With TPSS, we obtain for BaHfWN4 (space group P21/m, no. 11) a theoretical band gap of 2.06 eV.
Calculations on Mo2W2ReS9Te (space group Cm, no. 8) with HSEsol (remark: doubtful) yield a theoretical band gap of 0.21 eV.
With hybrid DFT (HSE06), we obtain for LaFeCN (space group P4/nmm, no. 129) a theoretical band gap of 0.00 eV.
Calculations on FeNb2Te6 (space group C2/m, no. 12) with hybrid DFT (HSE06) yield a theoretical band gap of 0.00 eV.
With HSE12, we obtain for the (11-20) surface of Y3AsS2 (space group P-3m1) (5.9 Å film) a theoretical band gap of 0.00 eV.
Calculations on the (11-20) surface of TlCdSbBr6 (space group P312) (7.1 Å film) with DFT (PBEsol) yield a theoretical band gap of 2.93 eV.
Calculations on the (10-10) surface plane of TaRuCo (space group P63/mmc, no. 194) (t_film = 3.6 Å) with DFT (r2SCAN) yield a theoretical band gap of 0.00 eV.
Calculations on the (0001) surface plane of Y2Pd6B (space group R-3m, no. 166) (t_film = 13.9 Å) with hybrid DFT (HSE06) yield a theoretical band gap of 0.00 eV.
With mBJ, we obtain for BaSr3Mg2Si4O14 (space group Cm) a theoretical band gap of 7.05 eV.
With N12, we obtain for Li2PbI4 (space group P-1, no. 2) a theoretical band gap of 2.30 eV.
With hybrid DFT (HSE06), we obtain for the (1 1 0) surface plane of Ru2PtNiAl4 (space group P4/mmm, no. 123) (t_film = 10.6 Å) a theoretical band gap of 0.00 eV.
Calculations on a sheet of SnPtS3Se (space group Cm) (2 layers) with DFT-LDA yield a theoretical band gap of 1.30 eV.
Calculations on the (0 1 0) surface plane of Nb2WTiO8 (space group Cmmm, no. 65) (t_film = 10.3 Å) with hybrid DFT (HSE06) yield a theoretical band gap of 0.00 eV.
Calculations on the (1 0 0) surface plane of Rh5Ge2Si (space group Pbam, no. 55) (t_film = 13.4 Å) with HISS yield a theoretical band gap of 0.00 eV.
With hybrid DFT (HSE06), we obtain for Au2Cu13 (space group P-1, no. 2) a theoretical band gap of 0.00 eV.
Calculations on a (110) film of Zr3Fe2Cu (about 9 Å thick, with Au for the outermost Cu) with hybrid DFT (HSE06) yield a theoretical band gap of 0.00 eV.
Calculations on a (101)-oriented film of Ta3B2 (approx. thickness 9 Å, Nb instead of the outermost Ta) with DFT (PBEsol) yield a theoretical band gap of 0.00 eV.
Calculations on the (11-20) surface plane of YNiAl4Ge2 (space group R-3m, no. 166) (t_film = 6.1 Å) with hybrid DFT (HSE06) yield a theoretical band gap of 0.00 eV.
With hybrid DFT (HSE06), we obtain for delta-titanium hydride a theoretical band gap of 0.00 eV. As measured, TiH2 (Fm-3m) has a band gap of 0 eV (metallic, no gap).
Calculations on Ti2TaNi (space group P4/mmm, no. 123) with hybrid DFT (HSE06) yield a theoretical band gap of 0.00 eV.
With hybrid DFT (HSE06), we obtain for Rh3Ga2Al2 (space group R-3m, no. 166) a theoretical band gap of 0.00 eV.
With r2SCAN+rVV10, we obtain for the (010) surface of Hf2Ni2GaBi (space group I-42d) (8.5 Å film) (remark: doubtful: the gap is so narrow that the bands may be crossed or inverted) a theoretical band gap of 0.03 eV.
With HSE06+D3(BJ), we obtain for a 2D form of NbSn2PtS8 (space group P2/m, no. 10) (1-layer) a theoretical band gap of 0.00 eV.
With HSEsol, we obtain for the (1 0 0) surface plane of SrCa2Ga2 (space group I4/mmm, no. 139) (t_film = 7.3 Å) a theoretical band gap of 0.00 eV.
Calculations on the (0 0 1) surface plane of zinc tungstate (ZnWO4) (space group P21/c, no. 14) (t_film = 10.3 Å) with HISS yield a theoretical band gap of 4.39 eV.
With hybrid DFT (HSE06), we obtain for the (1 0 0) surface plane of SrZn2Ge2 (space group P4/nmm, no. 129) (t_film = 8.7 Å) a theoretical band gap of 0.00 eV. Measurements on bulk SrZn2Ge2 (I4/mmm) find a band gap of 0 eV (metallic, no gap).
Calculations on TaVO5 (space group P-1, no. 2) with hybrid DFT (HSE06) yield a theoretical band gap of 3.08 eV.
Calculations on the (10-10) surface plane of Ti3Nb3GeSi2 (space group P-62m, no. 189) (t_film = 11.8 Å) with hybrid DFT (HSE06) yield a theoretical band gap of 0.00 eV.
With rVV10, we obtain for a sheet of AuCoF6 (space group P-1) (1 layer) a theoretical band gap of 0.62 eV.
Calculations on C14 CeOs2 with HSE12s yield a theoretical band gap of 0.00 eV. Measurements on CeOs2 (P63/mmc) find a band gap of 0 eV (C14 (MgZn2 type), a metal, no gap).
Calculations on the (0 0 1) surface plane of KLiCu2Cl4 (space group I222, no. 23) (t_film = 12.0 Å) with HISS yield a theoretical band gap of 4.60 eV.
Calculations on GdMnSb2O8 (space group P2, no. 3) with DFT (PBEsol) yield a theoretical band gap of 0.00 eV.